DFT-PBEsol run on CdHgTe2 [P3m1] (remark: doubtful) finished: elastic stiffness coefficient c44 = 10.56 GPa, Poisson's ratio (Hill) = 0.364, polycrystalline P-wave velocity = 2.909 km s⁻¹, transverse sound velocity vt of the polycrystalline aggregate = 1.346 km s⁻¹, Debye characteristic temperature from elastic data = 138.7 K
MACE-MPA-0 (machine-learned potential) run on WMoRh6 [P-6m2] finished: elastic stiffness coefficient c44 = 123.4 GPa, Poisson's ratio (Hill) = 0.295, polycrystalline P-wave velocity = 6.293 km s⁻¹, transverse sound velocity vt of the polycrystalline aggregate = 3.395 km s⁻¹, Debye characteristic temperature from elastic data = 464.5 K
PET-MAD-S 1.6 (machine-learned potential) run on LiCuFBr [R3m] finished: elastic stiffness coefficient c44 = 9.86 GPa
DFT-PBE run on Cd4ZnSe4Te [R3m] finished: elastic stiffness coefficient c44 = 13.42 GPa, Poisson's ratio (Hill) = 0.344, polycrystalline P-wave velocity = 3.461 km s⁻¹, transverse sound velocity vt of the polycrystalline aggregate = 1.685 km s⁻¹, Debye characteristic temperature from elastic data = 181.9 K
SevenNet-l3i5 (machine-learned potential) run on Sn2SeO3 [R-3m] finished: elastic stiffness coefficient c44 = 38.08 GPa, Poisson's ratio (Hill) = 0.282, polycrystalline P-wave velocity = 4.418 km s⁻¹, transverse sound velocity vt of the polycrystalline aggregate = 2.435 km s⁻¹, Debye characteristic temperature from elastic data = 311.1 K
SevenNet-l3i5 (machine-learned potential) run on BiRuSc2O6 [R3] finished: elastic stiffness coefficient c44 = 49.96 GPa
PET-OMat-S (machine-learned potential) run on HgMn3Te4 [P-3m1] finished: elastic stiffness coefficient c44 = 4.33 GPa
PET-MAD-S 1.6 (machine-learned potential) run on SeMoO6 [P4/mmm] finished: elastic stiffness coefficient c44 = 86.89 GPa
rigid-ion Morse (force field) run on Mg3Zn4O7 [R3m] finished: elastic stiffness coefficient c44 = 29.67 GPa, Poisson's ratio (Hill) = 0.385, polycrystalline P-wave velocity = 6.403 km s⁻¹, transverse sound velocity vt of the polycrystalline aggregate = 2.769 km s⁻¹, Debye characteristic temperature from elastic data = 408.6 K
DFT-PBE run on 2H-GaSb (remark: doubtful) finished: elastic stiffness coefficient c44 = 22.55 GPa, Poisson's ratio (Hill) = 0.254, Vickers hardness (empirical model) = 4.086 GPa, polycrystalline P-wave velocity = 3.933 km s⁻¹, transverse sound velocity vt of the polycrystalline aggregate = 2.257 km s⁻¹, Debye characteristic temperature from elastic data = 240.4 K; vs experiment: GaSb (F-43m): Poisson's ratio = 0.248 (isotropic average of measured elastic constants), Knoop hardness = 4.41 GPa, longitudinal speed of sound = 4.3 km/s, transverse speed of sound = 2.52 km/s, Debye temperature = 266 K (referred to 0 K)
PET-MAD-S 1.6 (machine-learned potential) run on Al4PAsSb2 [P3m1] finished: elastic stiffness coefficient c44 = 28.71 GPa, Poisson's ratio (Hill) = 0.268, Vickers hardness (empirical model) = 5.062 GPa, polycrystalline P-wave velocity = 5.324 km s⁻¹, transverse sound velocity vt of the polycrystalline aggregate = 3.000 km s⁻¹, Debye characteristic temperature from elastic data = 337.6 K
PET-OMat-S (machine-learned potential) run on In5GaN6 [P31m] finished: elastic stiffness coefficient c44 = 54.56 GPa, Poisson's ratio (Hill) = 0.289, Vickers hardness (empirical model) = 9.251 GPa, polycrystalline P-wave velocity = 5.594 km s⁻¹, transverse sound velocity vt of the polycrystalline aggregate = 3.049 km s⁻¹, Debye characteristic temperature from elastic data = 408.0 K
MACE-MPA-0 (machine-learned potential) run on Sr2TaSnO6 [P4/mmm] finished: elastic stiffness coefficient c44 = 55.34 GPa, Poisson's ratio (Hill) = 0.202, polycrystalline P-wave velocity = 5.200 km s⁻¹, transverse sound velocity vt of the polycrystalline aggregate = 3.177 km s⁻¹, Debye characteristic temperature from elastic data = 434.7 K
SevenNet-0 (machine-learned potential) run on SrAg4SbBi [R3m] finished: elastic stiffness coefficient c44 = 8.01 GPa
MACE-MPA-0 (machine-learned potential) run on Co6PdGaN2 [P4/mmm] finished: elastic stiffness coefficient c44 = 61.25 GPa
PET-OMat-S (machine-learned potential) run on SnGe2SeTe2 [P-3m1] finished: elastic stiffness coefficient c44 = 43.45 GPa, Poisson's ratio (Hill) = 0.258, polycrystalline P-wave velocity = 3.656 km s⁻¹, transverse sound velocity vt of the polycrystalline aggregate = 2.089 km s⁻¹, Debye characteristic temperature from elastic data = 229.4 K
EAM (force field) run on Co3Pt3Cu2 [R3m] finished: elastic stiffness coefficient c44 = 49.06 GPa
SevenNet-0 (machine-learned potential) run on InGa2AlO6 [R3] finished: elastic stiffness coefficient c44 = 65.39 GPa, Poisson's ratio (Hill) = 0.319, polycrystalline P-wave velocity = 6.892 km s⁻¹, transverse sound velocity vt of the polycrystalline aggregate = 3.552 km s⁻¹, Debye characteristic temperature from elastic data = 542.4 K
MACE-MPA-0 (machine-learned potential) run on CaCd2PSb [P3m1] finished: elastic stiffness coefficient c44 = 20.51 GPa
PET-OMat-S+D3(BJ) (machine-learned potential) run on LiInTe2 [R3m] finished: elastic stiffness coefficient c44 = 8.48 GPa, Poisson's ratio (Hill) = 0.335, polycrystalline P-wave velocity = 2.777 km s⁻¹, transverse sound velocity vt of the polycrystalline aggregate = 1.384 km s⁻¹, Debye characteristic temperature from elastic data = 146.1 K
DFT-PBEsol run on wurtzite InAs [P63mc] (remark: doubtful) finished: elastic stiffness coefficient c44 = 20.29 GPa, Poisson's ratio (Hill) = 0.315, Vickers hardness (empirical model) = 3.533 GPa, polycrystalline P-wave velocity = 3.940 km s⁻¹, transverse sound velocity vt of the polycrystalline aggregate = 2.048 km s⁻¹, Debye characteristic temperature from elastic data = 224.1 K; vs experiment: InAs (F-43m): Poisson's ratio = 0.282 (isotropic average of measured elastic constants), Knoop hardness = 4.22 GPa, longitudinal speed of sound = 4.35 km/s, transverse speed of sound = 2.35 km/s; InAs (cubic, F-43m): Debye temperature = 251 K
PBE+D4 run on In2TeSe [R3m] finished: elastic stiffness coefficient c44 = 10.69 GPa, Poisson's ratio (Hill) = 0.278
SevenNet-0+D3(BJ) (machine-learned potential) run on Y2ScInN4 [R3m] finished: elastic stiffness coefficient c44 = 77.42 GPa, Poisson's ratio (Hill) = 0.289, polycrystalline P-wave velocity = 6.586 km s⁻¹, transverse sound velocity vt of the polycrystalline aggregate = 3.585 km s⁻¹, Debye characteristic temperature from elastic data = 504.3 K
MACE-MPA-0 (machine-learned potential) run on CdZnSn2O6 [R3] finished: elastic stiffness coefficient c44 = 17.71 GPa, Poisson's ratio (Hill) = 0.374, polycrystalline P-wave velocity = 5.127 km s⁻¹, transverse sound velocity vt of the polycrystalline aggregate = 2.301 km s⁻¹, Debye characteristic temperature from elastic data = 331.6 K
DFT-PBEsol run on Li3Pb [Fm-3m] finished: elastic stiffness coefficient c44 = 33.80 GPa, Poisson's ratio (Hill) = 0.234
MACE-MPA-0 (machine-learned potential) run on CoPdPt [I4mm] finished: elastic stiffness coefficient c44 = 112.4 GPa
DFT-PBE run on Cd3Hg3SSe5 [P3m1] (remark: doubtful) finished: elastic stiffness coefficient c44 = 11.98 GPa, Poisson's ratio (Hill) = 0.365, polycrystalline P-wave velocity = 3.119 km s⁻¹, transverse sound velocity vt of the polycrystalline aggregate = 1.440 km s⁻¹, Debye characteristic temperature from elastic data = 156.1 K
PET-OMat-S (machine-learned potential) run on Ga2InPAs2 [I-4m2] finished: elastic stiffness coefficient c44 = 43.47 GPa
DFT-PBEsol run on B2 MgLa finished: elastic stiffness coefficient c44 = 39.20 GPa, Poisson's ratio (Hill) = 0.254, polycrystalline P-wave velocity = 3.815 km s⁻¹, transverse sound velocity vt of the polycrystalline aggregate = 2.191 km s⁻¹, Debye characteristic temperature from elastic data = 233.7 K
PET-MAD-S 1.6 (machine-learned potential) run on Sn3N4 [P31c] finished: elastic stiffness coefficient c44 = 44.06 GPa
GFN1-xTB (tight binding) run on InGa3Al2P6 [P3m1] finished: elastic stiffness coefficient c44 = 30.59 GPa, Poisson's ratio (Hill) = 0.294, Vickers hardness (empirical model) = 5.113 GPa, polycrystalline P-wave velocity = 5.790 km s⁻¹, transverse sound velocity vt of the polycrystalline aggregate = 3.128 km s⁻¹, Debye characteristic temperature from elastic data = 367.9 K
PBE+D3 run on NaLaSbI [P4/mmm] (remark: doubtful) finished: elastic stiffness coefficient c44 = 12.63 GPa, Poisson's ratio (Hill) = 0.289, polycrystalline P-wave velocity = 3.577 km s⁻¹, transverse sound velocity vt of the polycrystalline aggregate = 1.949 km s⁻¹, Debye characteristic temperature from elastic data = 200.2 K